Computed values

formula	symmetry	system	measured	functional	remark	result
Cu9In2Ge	#139	ordered I4/mmm structure with 56% unlike-atom pairs	-	DFT-r2SCAN	doubtful	mean density of states in a window of roughly ±0.4 eV centred on EF 0.263 states/eV per atom; E − E(P4/mmm ordering) 4.673 meV per atom
U3O8	Cmmm	+0.75% biaxial strain in the (010) plane	-	DFT-PBEsol	doubtful	mean density of states in a window of roughly ±0.4 eV centred on EF 0.916 states/eV per atom; degree of spin polarisation around EF 70.58 %
W2IrRh3Al2	#65	-	-	OFR2	-	mean density of states in a window of roughly ±0.4 eV centred on EF 0.350 states/eV per atom
C14 Laves phase TiCr2	-	-1% equibiaxial strain in (0001)	-	DFT-r2SCAN	-	mean density of states in a window of roughly ±0.4 eV centred on EF 0.687 states/eV per atom; E_strained − E_unstrained 2.799 meV per atom; mean in-plane stress (negative in compression) -3.359 GPa
RuW3Ni2Co2Al8	#69	-	-	BEEF-vdW	-	mean density of states in a window of roughly ±0.4 eV centred on EF 0.664 states/eV per atom
BaSrZn6In	#156	-	-	vdW-DF3-opt1	-	mean density of states in a window of roughly ±0.4 eV centred on EF 0.480 states/eV per atom
Sn6Ge5Si	#156	-2.4% biaxial (0001) strain at constant perpendicular cell length	-	DFT-r2SCAN	-	mean density of states in a window of roughly ±0.4 eV centred on EF 0.171 states/eV per atom; mean in-plane stress (negative in compression) -3.360 GPa
TiIrO4	#113	-	-	DFT-HSE06	-	mean density of states in a window of roughly ±0.4 eV centred on EF 0.240 states/eV per atom
Gd4SnPTe2	#10	ordered P2/m structure with 46% unlike-atom pairs	-	DFT-PBEsol	-	mean density of states in a window of roughly ±0.4 eV centred on EF 1.893 states/eV per atom; degree of spin polarisation around EF -82.59 %; maximum spin magnetic moment on a single atom 6.940 Bohr magnetons
Ag5Al6	#71	under 6 GPa	-	DFT-PBEsol	-	mean density of states in a window of roughly ±0.4 eV centred on EF 0.301 states/eV per atom
MgV2O4	Fd-3m	on the lattice of MgCo2O4	MgV2O4 (Fd-3m): ordered moment 0.47 μB (for V, the component along c, at a low temperature, by neutron diffraction, on a single crystal)	MGGAC	-	mean density of states in a window of roughly ±0.4 eV centred on EF 0.457 states/eV per atom; degree of spin polarisation around EF 97.93 %; maximum spin magnetic moment on a single atom 1.828 Bohr magnetons
MgNi2Te3	#182	-0.8% equibiaxial strain in (0001)	-	SCAN	-	mean density of states in a window of roughly ±0.4 eV centred on EF 0.571 states/eV per atom
TiTaO4	#14	-	-	DFT-PBEsol	-	mean density of states in a window of roughly ±0.4 eV centred on EF 0.510 states/eV per atom; degree of spin polarisation around EF 51.41 %; maximum spin magnetic moment on a single atom 0.639 Bohr magnetons
ordered SrMgZn0.5Hg1.5Si2	#8	-	-	DFT-HSE06	-	mean density of states in a window of roughly ±0.4 eV centred on EF 0.120 states/eV per atom
MgIn2SiSn2	#72	-	-	optB88-vdW	-	mean density of states in a window of roughly ±0.4 eV centred on EF 0.363 states/eV per atom
Au3AgIn3Sb2	#20	-	-	DFT-r2SCAN	-	mean density of states in a window of roughly ±0.4 eV centred on EF 0.332 states/eV per atom
W3ReS7Te	P3m1	-	-	r²SCAN+rVV10	-	mean density of states in a window of roughly ±0.4 eV centred on EF 0.290 states/eV per atom
HfTa3Si2C6	#156	-	-	DFT (LDA)	-	mean density of states in a window of roughly ±0.4 eV centred on EF 0.266 states/eV per atom
V3Se4	#2	-	-	DFT (LDA)	-	mean density of states in a window of roughly ±0.4 eV centred on EF 0.661 states/eV per atom; maximum spin magnetic moment on a single atom 1.914 Bohr magnetons
NbMoCo	#10	-	-	DFT-HSE06	-	mean density of states in a window of roughly ±0.4 eV centred on EF 0.784 states/eV per atom
FeCo3Si2	#12	ordered C2/m structure with 47% unlike-atom pairs	-	DFT-HSE06	-	mean density of states in a window of roughly ±0.4 eV centred on EF 0.122 states/eV per atom; degree of spin polarisation around EF 56.42 %; maximum spin magnetic moment on a single atom 3.314 Bohr magnetons
HfNbMo2S8	#187	-	-	r²SCAN+D3(BJ)	-	mean density of states in a window of roughly ±0.4 eV centred on EF 0.269 states/eV per atom
Hf5Ga3	#193	+0.8% equibiaxial strain in (0001)	-	DFT-PBEsol	-	mean density of states in a window of roughly ±0.4 eV centred on EF 0.803 states/eV per atom; E_strained − E_unstrained 2.128 meV per atom; mean in-plane stress (negative in compression) 2.274 GPa
MnCr6Al6	#71	-	-	WC	-	mean density of states in a window of roughly ±0.4 eV centred on EF 0.821 states/eV per atom; maximum spin magnetic moment on a single atom 3.414 Bohr magnetons